Simulation summary

NiAu in P4/nmm by HSE06 hybrid DFT => magnetic moment 0.37 μB/atom
cementite-type Fe3B by SCAN+rVV10 => magnetic moment 1.77 μB/atom
CrPdAs in Pnma, (001) surface, 15.1 Å film by HSE06 hybrid DFT => magnetic moment 1.10 μB/atom
PuOsB4(010) surface in #65, 9.4 Å thick layer by optPBE-vdW (remark: not the ground state) => magnetic moment 0.70 μB/atom
Pt2NiAg in P4/mmm, (110) surface, 5.8 Å film by DFT (PBEsol) => magnetic moment 0.26 μB/atom
DyVO4 in I41/a, (001) surface, 5.6 Å film by SCAN+rVV10 => magnetic moment 0.83 μB/atom
Hf2VSnSe8 in #10 by GAM (remark: not the ground state) => magnetic moment 0.10 μB/atom
ZnVO3(001) surface in #2, 5.0 Å thick layer by r²SCAN+rVV10 => magnetic moment 0.20 μB/atom
IrCoGe2(110) surface in #123, 8.2 Å thick layer by DFT (PBEsol) => magnetic moment 0.00 μB/atom
FeSn4(101) surface in #124, 4.2 Å thick layer by DFT (PBEsol) => magnetic moment 0.31 μB/atom
MnFeAl2 in #63 by r2SCAN meta-GGA => magnetic moment 0.67 μB/atom [measured: MnFeAl2 (alloy, Pm-3m): saturation moment per atom 0.44 μB (2 K, SQUID)]
Ga2V2O7(110) surface in #12, 4.9 Å thick layer by r2SCAN meta-GGA => magnetic moment 0.18 μB/atom
CoRhNi6Cu6 in #6 by r²SCAN-L => magnetic moment 0.41 μB/atom
Fe5WSi4, (110) film, about 8 Å thick, orientation given in the ordered crystal's axes, with chromium in place of the outermost iron by BEEF-vdW => magnetic moment 0.37 μB/atom
inverse Heusler Fe2CoSi in F-43m, (110) surface, 7.8 Å film by HSE06 hybrid DFT => magnetic moment 1.75 μB/atom
Np2AsP in P4/mmm by LDA+SOC => magnetic moment 1.63 μB/atom
IrNi5(010) surface in #38, 7.6 Å thick layer by DFT-LDA => magnetic moment 0.59 μB/atom
BaCaRuAlO6 in #216 by r²SCAN+SOC (remark: not the ground state) => magnetic moment 0.30 μB/atom
IrNi4 in I4/m, (100) surface, 8.4 Å film by r2SCAN meta-GGA => magnetic moment 0.82 μB/atom
CoAu5(110) surface in #123, 8.1 Å thick layer by DFT (PBEsol) => magnetic moment 0.30 μB/atom
Na4NiPdCr2F14 in C2/m by HSE06 hybrid DFT (remark: doubtful: a missing or small moment may come from starting with too little spin, or none) => magnetic moment 0.36 μB/atom
NdCrO4(110) surface in #141, 5.1 Å thick layer by SOGGA => magnetic moment 0.67 μB/atom
Co(0001) surface in #191, 4.0 Å thick layer by PBEsol+SOC => magnetic moment 1.75 μB/atom
Ba3Ni2O6 in I4/mmm by HSE06 hybrid DFT => magnetic moment 0.18 μB/atom
YFe4As2(100) surface in #136, 3.6 Å thick layer by PBEsol+SOC => magnetic moment 1.12 μB/atom
NiTa2O6(001) surface in #136, 18.0 Å thick layer by HSEsol => magnetic moment 0.22 μB/atom
MnCr2O8 in #147, sheet, 1L by mTASK => magnetic moment 0.27 μB/atom
MnFe7(010) surface in #65, 9.8 Å thick layer by DFT (PBEsol) (remark: doubtful) => magnetic moment 1.95 μB/atom
TaV3Pt8Ni4 in I222 by DFT (PBEsol) => magnetic moment 0.03 μB/atom
PtNi2(001) surface in #63, 9.2 Å thick layer by r2SCAN meta-GGA => magnetic moment 0.73 μB/atom
Sc2Mn2FeCo3C2 in #69 by HSE06 hybrid DFT => magnetic moment 1.30 μB/atom
PtNi5(101) surface in #123, 12.5 Å thick layer by DFT-LDA => magnetic moment 0.59 μB/atom